We ran rVV10+SOC on Fe3PbTe2 (#194) and found that its DOS within ~0.4 eV of EF is 0.828 states/eV per atom, its maximum atom-resolved spin moment is 2.643 μ_B and its largest single-atom μ_orb (magnitude) is 0.109 μ_B. When Y5O7 (C2/m) (+1.5% uniaxial strain along [010]) is calculated with hybrid DFT (HSE06), the DOS within ~0.4 eV of EF is 0.105 states/eV per atom, the strain energy Es is 2.332 meV per atom and the uniaxial stress (tension positive) is 3.712 GPa. We ran DFT (PBEsol) on Hf2Nb2WC5 (R3m) (at 1.5 GPa) and found that its DOS within ~0.4 eV of EF is 0.291 states/eV per atom. We ran DFT (PBEsol) on Zn5Ir6Al (#71) (+2% uniaxial strain along [100]) and found that its DOS within ~0.4 eV of EF is 0.727 states/eV per atom, its strain energy Es is 4.500 meV per atom and its uniaxial stress (tension positive) is 5.398 GPa. When Ni2Rh2Al5Si3 (#42) is calculated with DFT (r2SCAN), the DOS within ~0.4 eV of EF is 0.373 states/eV per atom. We ran DFT (PBEsol) on eta-manganese(II) nitride (#139) (spins alternating (100) planes) and found that its DOS within ~0.4 eV of EF is 0.644 states/eV per atom, its maximum atom-resolved spin moment is 2.601 μ_B and its energy relative to the FM-initialized state is -151.3 meV per Mn atom. Measurements on Mn3N2 (I4/mmm) find an ordered moment of 3.4 μB (for Mn, 11 K, neutron powder diffraction). We ran PBEsol+SOC on ScSb2 (#129) and found that its DOS within ~0.4 eV of EF is 0.577 states/eV per atom. When LaCoIn4 (#63) is calculated with DFT (PBEsol), the DOS within ~0.4 eV of EF is 0.524 states/eV per atom. We ran r2SCAN+rVV10 on MoV3O8 (#10) and found that its DOS within ~0.4 eV of EF is 0.390 states/eV per atom, its spin polarisation of the electronic states near the Fermi level is 85.21 % and its maximum atom-resolved spin moment is 1.304 μ_B. When Pb3TaHf2O9 (P-3m1) is calculated with SCAN, the DOS within ~0.4 eV of EF is 0.308 states/eV per atom. We ran DFT-LDA on LuAu2Sn (#225) and found that its DOS within ~0.4 eV of EF is 0.339 states/eV per atom. When UPd2Si2 (#139) (+1.2% biaxial strain in the (001) plane) is calculated with LDA (VWN), the DOS within ~0.4 eV of EF is 1.585 states/eV per atom and the maximum atom-resolved spin moment is 1.829 μ_B. When unstrained UPd2Si2 (ThCr2Si2 type, I4/mmm) is measured, the ordered moment is 2 μB (for U). When CuNbMo14 (Cmmm) (at 4 GPa) is calculated with DFT (r2SCAN), the DOS within ~0.4 eV of EF is 0.620 states/eV per atom. We ran DFT (r2SCAN) on MgZrGa6 (C2/m) (C2/m order) and found that its DOS within ~0.4 eV of EF is 0.357 states/eV per atom and its ΔE relative to the P4/mmm configuration is -0.718 meV per atom. When Pt7Ge3Si (#187) is calculated with OFR2, the DOS within ~0.4 eV of EF is 0.359 states/eV per atom. We ran vdW-DF2 on Ba2SrCu3As3 (#155) (+0.5% uniaxial strain along [11-20]) and found that its DOS within ~0.4 eV of EF is 0.275 states/eV per atom. When triclinic CuWO4 (P-1) (-1.2% biaxial strain in the (001) plane) is calculated with DFT (PBEsol), the DOS within ~0.4 eV of EF is 0.388 states/eV per atom, the strain energy Es is 2.528 meV per atom and the mean in-plane stress (negative in compression) is -2.837 GPa. When TaGe (Cmmm) is calculated with DFT-LDA, the DOS within ~0.4 eV of EF is 0.797 states/eV per atom. We ran DFT-LDA on Nb3SnS5Se3 (#156) and found that its DOS within ~0.4 eV of EF is 0.514 states/eV per atom. When ordered Ag2FeSnSe3.5S0.5 (#6) (at 4 GPa) is calculated with DFT (PBEsol) (remark: doubtful: this method may have relaxed the cell to another structure than the given one), the DOS within ~0.4 eV of EF is 0.391 states/eV per atom and the maximum atom-resolved spin moment is 2.907 μ_B. When Ba6Zn2HgIn3 (#71) (+4.5% shear strain between [010] and [100]) is calculated with DFT (PBEsol), the DOS within ~0.4 eV of EF is 0.724 states/eV per atom, the strain energy Es is 4.890 meV per atom and the shear component of the stress tensor is 0.991 GPa. We ran hybrid DFT (HSE06) on FeRuZn6 (#63) (+2.25% shear strain between [010] and [001]) and found that its DOS within ~0.4 eV of EF is 0.160 states/eV per atom and its maximum atom-resolved spin moment is 2.762 μ_B. When ordered InAs0.5P0.5 (#44) is calculated with DFT (r2SCAN), the DOS within ~0.4 eV of EF is 0.436 states/eV per atom and the ΔE relative to the P4/nmm configuration is 1.936 meV per atom. When Ag2HgGeSeTe3 (#8) (Cm order with 50% unlike pairs) is calculated with DFT (PBEsol), the DOS within ~0.4 eV of EF is 0.164 states/eV per atom.